Calculated properties

When Ag3 Dy3 Ge1 Si2 (space group P6̄2m, hexagonal) is calculated with PET-OMat-S (machine-learned potential), the incompressibility is 86 GPa.

When C18H18Cl2N2O2 (space group P-1) (-1% biaxial strain in the (010) plane) is calculated with PET-OMat-S+D3(BJ) (machine-learned potential), the volume is 9.8 Å^3/atom. In the lab, unstrained C18H18Cl2N2O2 (P-1) shows a volume of 10.47 Å³/atom (295 K, diffraction).

When Ni3 Pt2 (space group Immm, orthorhombic) is calculated with DFT-PBEsol, the ΔHf is -0.08 eV atom⁻¹.

When Ce1 Ga1 (space group Cmcm, orthorhombic) (+2% biaxial strain in the (001) plane, other dimensions held) is calculated with DFT-PBEsol, the magnetic moment is 0.48 μB/atom.

When Cr1 N3 Nb1 Ti1 (space group P3m1, trigonal) is calculated with DFT-PBEsol, the unit-cell parameter a is 3.004 Å, the lattice constant c is 7.232 Å, the volumetric mass density is 6.898 g/cc, the average nearest-neighbor distance ⟨dNN⟩ is 2.087 Å, the minimum first-shell distance around N is 2.055 Å and the maximum distance from N to its first-shell neighbors is 2.189 Å.

We ran N12-SX on Ge3S2Te4 (space group P3m1) (at 4 GPa) and found that its calculated band gap is 0.00 eV.

When Ni3 S1 Se1 Tl2 (space group R3m, rhombohedral) (on the lattice of Pd3Tl2SeS) is calculated with DFT (LDA), the density of states within about 0.2 eV of the Fermi energy is 0.870 states/eV per atom.

We ran MS2 on Al1 Pd1 Sr2 (space group R3m, rhombohedral) (remark: doubtful: it includes the strain energy of another functional's geometry) and found that its ΔHf is -0.43 eV atom⁻¹.

We ran LAK on As2 Ga6 N1 P3 (space group Pm, monoclinic) (remark: doubtful: it includes the strain energy of another functional's geometry) and found that its ΔHf is -0.42 eV atom⁻¹.

When TlAlPAs (space group I41md) is calculated with SCAN, the density of states within about 0.2 eV of the Fermi energy is 0.344 states/eV per atom.

We ran TM on Sn3 Tl5 (space group P4/mmm, tetragonal) and found that its ΔHf is -0.03 eV atom⁻¹.

We ran rSCAN on BaMg2P2O8 (space group P-3) (remark: doubtful) and found that its directionally averaged hole effective mass (harmonic mean) is 6.921 m₀.